1. TlPO4 [Cmcm]: DD-r2SCANH theoretical E_gap 3.59 eV
2. Lu₂GaAl₂N₅ [I-4m2, tetragonal]: HSE06 theoretical E_gap 2.95 eV
3. LaScS3 [Cmcm], on the lattice of LaYS3: revTPSS theoretical E_gap 0.75 eV
4. InSiTe₃ [P-31m, trigonal], +2.4% biaxial strain in the (0001) plane: r2SCAN theoretical E_gap 0.72 eV
5. HfZrPtS6 [P3m1]: rVV10 theoretical E_gap 0.57 eV
6. ZrNi₂Cu₃ [P6/mmm, hexagonal]: LDA theoretical E_gap 0.00 eV
7. CaPdAlSi₂ [I-4m2, tetragonal]: r2SCAN+SOC theoretical E_gap 0.00 eV
8. CsRbSrS2O8 [R3m]: r2SCAN+D3(BJ) theoretical E_gap 6.66 eV
9. Ir3In2Al [P4/mmm], +2.4% biaxial strain in the (001) plane: PBEsol theoretical E_gap 0.00 eV
10. ordered Cd₀.₅Hg₀.₅Te [P-4m2, tetragonal], 4 + 4 superlattice: HSE06 theoretical E_gap 0.57 eV
11. Ca₃AlO [Pm-3m, cubic], -1% uniaxial strain along [110]: HSE03 theoretical E_gap 0.00 eV
12. Rb₂CsNbO₄ [I-42m, tetragonal]: RS-DDH theoretical E_gap 6.67 eV
13. MgTl2SiTe4 [I-42m], -3% uniaxial strain along [100]: HSE06 theoretical E_gap 1.15 eV
14. 2H-GaP, -0.8% uniaxial strain along [11-20]: HSE06 theoretical E_gap 2.16 eV; vs experiment: GaP (P63mc): band gap = 2.19 eV (nanostructure, film, 10 K, photoluminescence excitation)
15. TiTaMo2Ge2 [P4mm]: LDA theoretical E_gap 0.00 eV
16. Ag₃AsO₄ [P-43n, cubic], +2% biaxial strain in the (001) plane: LDA theoretical E_gap 0.00 eV; vs experiment: unstrained Ag3AsO4 (P-43n): band gap = 1.55 eV (powder, diffuse reflectance)
17. RbLaO2 [R-3m]: HSE06@PBE theoretical E_gap 4.93 eV
18. Rb4ClBr3 [Pm-3m], +2.4% uniaxial strain along [110], other dimensions held: HSE06 theoretical E_gap 5.44 eV
19. BaN₆ [Fddd, orthorhombic]: HSE12s theoretical E_gap 4.98 eV
20. ordered InSbTe₁.₅S₀.₅Se [Pm, monoclinic]: rVV10 theoretical E_gap 0.00 eV
21. CaMg2Bi2 [P-3m1], +0.75% biaxial strain in the (0001) plane: SCAN0 theoretical E_gap 1.61 eV
22. CaTi₂S₅ [C2, monoclinic]: GFN1-xTB (tight binding) theoretical E_gap 0.00 eV
23. Cs₂Al₂P₂S [C2/m, monoclinic], +2% biaxial strain in the (001) plane, other dimensions held: HSE06 theoretical E_gap 2.59 eV
24. Au7Si [Fm-3m]: vdW-DF-cx theoretical E_gap 0.00 eV